DFT results

At the OFR2 level, Ti4GaC2O (space group P-6m2) shows a cell volume per atom of 11.6 Å³/atom. According to PET-OMat-S (machine-learned potential), the Ti-Ni-Pt compound TiNi2Pt (space group P4/mmm) has a cell volume per atom of 13.0 Å³/atom. According to DFT (PBEsol), NpCuSbO (space group P4/nmm) has a cell volume per atom of 17.0 Å³/atom. At the MACE-MPA-0 (machine-learned potential) level, the Sc-Au-Cu compound Sc4Au3Cu (space group P4/mmm) shows a cell volume per atom of 19.2 Å³/atom. At the HSE06 hybrid DFT level, ordered Mg0.5Cd0.5Y3Al2 (space group P4/mmm) shows a cell volume per atom of 24.4 Å³/atom. At the PET-OMat-S (machine-learned potential) level, In3S4 (space group P-43m) shows a cell volume per atom of 28.9 Å³/atom. Experiment gives In3S4 (Fd-3m) a volume of 22.02 Å³/atom (diffraction). At the DFT (PBEsol) level, InB5AsSb5 (space group P3m1) shows a cell volume per atom of 19.4 Å³/atom. According to PET-OMat-S (machine-learned potential), Y3Au2Cd3 (space group P-62m) has a cell volume per atom of 24.5 Å³/atom. According to HSE06 hybrid DFT, MnCd7SeTe7 (space group Pmm2) has a cell volume per atom of 34.1 Å³/atom. According to SevenNet-0 (machine-learned potential), ordered InAl0.5Ga0.5Se3 (space group P1) (+1.5% axial strain in the [001] direction) has a cell volume per atom of 28.6 Å³/atom. According to DFT (PBEsol), barium palladium oxide (BaPdO3) (space group P63/mmc) has a cell volume per atom of 14.6 Å³/atom. At the PET-OMAD-S+D3(BJ) (machine-learned potential) level, CaZnSiGeN4 (space group I-4) shows a cell volume per atom of 11.6 Å³/atom.